First-principles data

| Crystal | Symmetry | Case | Method | Remark | Result | lab value |
|---|---|---|---|---|---|---|
| Zr₂LiS₄ | C2/m, No. 12 | biaxially strained by -3.6% in the (100) plane | r²SCAN | - | DOS within ~0.2 eV of EF 0.281 states/eV per atom; strain energy Es 30.39 meV per atom; avg. in-plane stress (+ = tension) -6.939 GPa | - |
| GaInTe₂ | R3̄m, No. 166 | - | LDA | - | DOS within ~0.2 eV of EF 0.426 states/eV per atom; average vF 9.262 10⁵ m/s | - |
| W₃TaCN₃ | P3m1, No. 156 | - | r²SCAN | - | DOS within ~0.2 eV of EF 0.364 states/eV per atom | - |
| MnWPAs | P3m1 | - | r2SCAN+rVV10 | not the ground state | DOS within ~0.2 eV of EF 0.433 states/eV per atom; average vF 3.650 10⁵ m/s; DOS spin polarization near EF -13.35 %; maximum atom-resolved spin moment 2.550 Bohr magnetons | - |
| rock salt HfN | - | - | PBEsol | - | DOS within ~0.2 eV of EF 0.300 states/eV per atom; average vF 11.00 10⁵ m/s; shear modulus (VRH average) 170.3 GPa; isotropic Young's modulus in the Voigt–Reuss–Hill (VRH) scheme 428.2 GPa; stiffness matrix element C11 657.0 GPa; stiffness matrix element C12 112.1 GPa | shear modulus 202 GPa (cubic), Young's modulus 420 GPa (ceramic, 298 K, stoichiometric, porosity unknown), C11 679 GPa (295 K, neutron scattering), C12 119 GPa (295 K, neutron scattering) |
| Sn₂AuCu₃Ag₂ | Pm, No. 6 | lattice parameters set to Ag₂Cu₃NiSn₂ values | PBE | - | DOS within ~0.2 eV of EF 0.253 states/eV per atom | - |
| TiMoRe2 | Fm-3m | -3% biaxial strain in the (110) plane | PBE | - | DOS within ~0.2 eV of EF 0.394 states/eV per atom; average vF 4.151 10⁵ m/s; strain energy Es 46.14 meV per atom; avg. in-plane stress (+ = tension) -17.00 GPa | - |
| ReTiSe₄ | P6̄m2, No. 187 | - | LDA | - | DOS within ~0.2 eV of EF 0.755 states/eV per atom; maximum atom-resolved spin moment 0.000 Bohr magnetons | - |